{"compound": "BiSb₃S₄Te₂", "system": "free-standing 2D crystal", "method": "HSEsol", "remark": "doubtful", "IP [eV]": 6.42}
{"compound": "InGaS2", "space_group": "P-3m1", "system": "sheet, 3 layers", "method": "PBE+D3(BJ)", "remark": "doubtful", "IP [eV]": 6.13}
{"compound": "1T-SnSe2", "space_group": "P-3m1", "system": "sheet, 3 layers", "method": "r2SCAN+rVV10", "IP [eV]": 6.24}
{"compound": "tungsten molybdenum telluride WMoTe₄", "space_group": "C2/m, monoclinic", "system": "free-standing 2D crystal, 2L", "method": "rev-vdW-DF2", "IP [eV]": 4.97}
{"compound": "cubic barium fluoride(111) surface", "system": "thickness t = 18.0 Å", "method": "DFT (PBE)", "IP [eV]": 7.25}
{"compound": "NaYbS2", "space_group": "R-3m", "system": "(11-20) surface, 7.7 Å film", "method": "DFT (PBEsol)", "remark": "4f levels left out", "IP [eV]": 5.11}
{"compound": "Ge2SSe", "space_group": "P21/m", "system": "sheet, 2 layers", "method": "HSE06@PBE", "IP [eV]": 5.08, "experiment": "Ge2SSe (alloy, Pnma): ionisation energy = 5.6 eV (XPS)"}
{"compound": "InGaNAs(11-20) surface", "space_group": "P3m1, trigonal", "system": "thickness t = 3.8 Å", "method": "DFT (PBE)", "IP [eV]": 5.29}